Mg2Ni3Si (R-3m): calculated and measured properties

Lattice constant a: expt.: 5.004 Å | calculated: r2SCAN meta-GGA 4.947 Å
Lattice constant c: expt.: 11.089 Å | calculated: r2SCAN meta-GGA 10.97 Å